DFT results

With DFT-PBEsol, we obtain for intermetallic Zn2Bi [I41/amd, #141] a mean atomic volume of 19.8 Å^3/atom.
With DFT (LDA), we obtain for trigonal Te (+3.6% biaxial strain in the (0001) plane, other dimensions held) a strain energy Es of 14.28 meV atom⁻¹ and an average of the two in-plane principal stresses (tension taken as positive) of 2.085 GPa.
With DFT-PBEsol, we obtain for ordered Ta0.5Nb0.5Al3 [C2/m, #12] (C2/m order with 50% unlike pairs) a theoretical energy gap of 0.00 eV.
With DFT-PBE, we obtain for MoPC [Pmm2, #25] a D(E) averaged from about 0.2 eV below to about 0.2 eV above EF of 0.496 states/eV per atom.
With DFT (r2SCAN), we obtain for CdZn6Se3Te4 [R3m] an a-axis lattice constant of 4.228 Å, a lattice constant c of 72.86 Å, a density of 5.529 g/cm³, an average nearest-neighbor distance ⟨dNN⟩ of 2.552 Å, a smallest first-neighbour distance of tellurium of 2.613 Å and a longest Te bond length in the first coordination shell of 2.799 Å.
With DFT-PBEsol, we obtain for Hf2ZrTiN4 (hafnium zirconium titanium nitride) [P2/m, #10] (-1% biaxial strain in the (001) plane) a mean atomic volume of 10.9 Å^3/atom.
Calculations on BaSrTi2O6 (barium strontium titanium oxide) [P4/mmm, #123] (+1.6% uniaxial strain along [001], other dimensions held) with rigid-ion Morse (force field) yield a strain energy Es of 2.223 meV atom⁻¹ and an axial stress under uniaxial loading (tensile positive) of 3.489 GPa.
With DFT-PBEsol, we obtain for WNbGe2Si2 [Cm, #8] (+1% biaxial strain in the (001) plane) a D(E) averaged from about 0.2 eV below to about 0.2 eV above EF of 0.267 states/eV per atom, a strain energy Es of 3.285 meV atom⁻¹ and an average of the two in-plane principal stresses (tension taken as positive) of 3.762 GPa.
Calculations on BaLaAlO4 [I4mm] with DFT-PBEsol yield a static k value of 27.3.
With rev-vdW-DF2, we obtain for a 2D form of ordered GeSe0.5Te0.5 (-1% uniaxial strain in its plane, at right angles to a shortest lattice vector) a theoretical smallest direct gap of 0.686 eV.
Calculations on K2NiAs2 (potassium nickel arsenide) [Cmcm, #63] (-1.2% biaxial strain in the (100) plane) with DFT (LDA) yield a strain energy Es of 1.342 meV atom⁻¹ and an average of the two in-plane principal stresses (tension taken as positive) of -0.617 GPa.
With B3LYP, we obtain for Tl5RbCl5Br [Pmmm] (-2.4% biaxial strain in the (001) plane) a theoretical energy gap of 3.69 eV.
With HSE06@PBE, we obtain for Mg2HfSiO6 [Cc] a theoretical smallest direct gap of 6.635 eV.
With DFT (LDA), we obtain for LiNbO3 (lithium niobium oxide) [C2/m, #12] (-1.6% uniaxial strain along [010]) a mean atomic volume of 11.2 Å^3/atom. Measurements on unstrained LiNbO3 (R3c) find a volume of 10.63 Å³/atom (293 K, diffraction).
With PBE+U, we obtain for Na3BiFe2O6 (sodium bismuth iron oxide) [C2/m, #12] a maximum local spin moment of 4.250 μ_B.
With hybrid DFT (HSE06), we obtain for ZnHgSSe [R3m, #160] a theoretical smallest direct gap of 0.807 eV.